Calculated properties

Q: What does HISS give for V2Pd3 (I4/mmm)?
A: The density of states within about 0.2 eV of the Fermi energy is 0.540 states/eV per atom.

Q: What does DD-RSH-CAM give for the neutral O vacancy (V_O) (3-fold site) in SrBiO2Cl (P2_1/m) (30 atoms/cell)?
A: The calculated widest DOS gap near the Fermi level E_F is 3.429 eV and the calculated energy separation between the highest filled and lowest empty states is 3.429 eV.
Experimentally, undoped SrBiO2Cl (Cmcm) has a band gap of 3.5 eV (powder).

Task: estimate the r²SCAN+rVV10 result for a (010) slab of ZrNiGe (Pnma) (5.8 Å thick).
Answer: density of states within about 0.2 eV of the Fermi energy 0.912 states/eV per atom

Q: What does DD-PBE0 give for SrHBr2 (Pm)?
A: The calculated band gap is 6.89 eV.

Q: What does r²SCAN give for RbAgSe3 (C2/c)?
A: The cell parameter a is 6.597 Å, the cell parameter along the b axis is 12.24 Å and the lattice constant c is 7.857 Å.

Task: estimate the r²SCAN result for a W-for-In substitution (W_In) in chalcopyrite AgInTe2 (site fraction 1/8).
Answer: net μ_spin per cell 1 μB and highest spin magnetic moment among all atomic sites 0.736 μB

Task: estimate the GGA-PBEsol result for a Cr-for-Mn substitution (Cr_Mn) in MnBiAsO5 (P-1) (site fraction 1/4) (remark: doubtful: it includes the strain energy of another functional's geometry).
Answer: energy of substitution 0.30 eV

Task: estimate the MACE-MPA-0 (machine-learned potential) result for Fe4Pd5 (I4/mmm).
Answer: K_0 162 GPa

Task: estimate the r²SCAN+rVV10 result for a neutral Cu interstitial (Cu_i) in Y2CS (R-3m) (28 atoms/cell).
Answer: calculated energy separation between the highest filled and lowest empty states 0.000 eV

Task: estimate the HSE result for a C-for-N substitution (C_N) (next to 4 Al) in ScAl3N4 (Amm2) (site fraction 1/32).
Answer: cell parameter a 3.165 Å, cell parameter along the b axis 6.403 Å, lattice constant c 9.037 Å, doped-site bond distance d_avg, averaged over the 4 nearest neighbours 2.053 Å and relative variation of the volume per atom 0.592 %

Q: What does PET-OMat-S+D3(BJ) (machine-learned potential) give for an ultrathin sheet of AuGaBrI3 (P1) (1 ML)?
A: The formation energy per atom is -0.54 eV per atom.

Q: What does PET-MAD-S 1.6 (machine-learned potential) give for a Ta-for-Nb substitution (Ta_Nb) in Zr3NbCu2 (P4/mmm) (site fraction 1/4) (remark: doubtful: it relaxed to a cell whose proportions differ from the given one's by over 8%)?
A: The energy of substitution is 0.09 eV.

Task: estimate the HISS result for Ca4PtAu (P4/mmm).
Answer: density of states within about 0.2 eV of the Fermi energy 0.340 states/eV per atom

Q: What does GGA-PBEsol give for a (110) slab of RhBi4 (P4/nbm) (13.3 Å thick)?
A: The E_vac − E_F is 3.97 eV.

Task: estimate the HSEsol+SOC result for the (010) surface of Cs3IrF6 (C2/m) (9.6 Å film).
Answer: ionization potential 4.37 eV

Task: estimate the MACE-MPA-0 (machine-learned potential) result for a W-for-Nb substitution (W_Nb) in Ta2NbCN2 (P3m1) (site fraction 1/4).
Answer: energy of substitution 1.05 eV